- bismuth oxyfluoride (BiOF) in Pbcm: DFT-LDA calculated band gap Eg 2.89 eV [experiment: BiOF (P4/nmm): optical gap = 3.67 eV (from a Tauc plot for an indirect gap, at an unstated temperature, by diffuse reflectance, on a powder)]
- strontium hydride (SrH₂) in Fm-3m: PBE+U calculated band gap Eg 0.91 eV
- titanium nitride (TiN): RPBE mean atomic volume 9.7 A^3/atom [experiment: volume = 9.49 Å³/atom (diffraction)]
- Rb2AgCrF6 in Fm-3m: SevenNet-l3i5 (machine-learned potential) Voigt–Reuss–Hill shear modulus 11.48 GPa, aggregate Young's modulus Y (VRH) 31.55 GPa, C11 59.09 GPa, C12 33.11 GPa, C44 10.57 GPa